DFT results

MgTiIrGa in F-43m was studied in PET-OMAD-S (machine-learned potential), where its Hill shear modulus equals 44.59 GPa, its Young's modulus E in the Hill approximation equals 121.7 GPa, its elastic stiffness c11 equals 167.6 GPa, its elastic stiffness c12 equals 141.7 GPa, its elastic stiffness c44 equals 95.23 GPa and its ν_VRH equals 0.365.
HfSiO4 in I41/amd (+1% uniaxial strain along [001]) was studied in DFT-PBEsol (remark: without LO-TO splitting), where its top zone-centre optical mode equals 1008 cm⁻¹. Experiment gives unstrained HfSiO4 (I41/amd) a highest zone-centre phonon of 1022 cm⁻¹ (powder, Raman spectroscopy).
LaPt3P in P4mm, #99 was studied in DFT-PBEsol, where its theoretical density equals 14.00 g/cc, its ⟨d_NN⟩ equals 2.461 Å, its a-axis lattice constant equals 4.048 Å, its lattice parameter c equals 5.466 Å and its avg. NN distance at the La site (16 neighbors) equals 3.246 Å.
Within DFT-r2SCAN, NaNCO in R3m, #160 (at a pressure of 7.5 GPa) is found to have an a-axis lattice constant of 3.274 Å, a lattice parameter c of 15.01 Å, a theoretical density of 2.324 g/cc, a ⟨d_NN⟩ of 1.466 Å, a distance from oxygen to the closest atom in its first coordination shell of 1.221 Å and a maximum distance from O to its first-shell neighbors of 1.221 Å. In experiments on NaNCO (F5_1 type, R3m) at ambient pressure, the density is 1.937 g/cm³. In experiments on NaNCO (R3m) at ambient pressure, a = 3.576, c = 15.1 Å.